DFT results

compound  space group  measured  functional  remark  volume [Å3/atom]
brucite-type H2MnO2  -  volume 8.20 Å³/atom (300 K, diffraction)  rev-vdW-DF2  not the ground state  9
FeNiO2  P4/mmm  -  GGA-PBE  -  10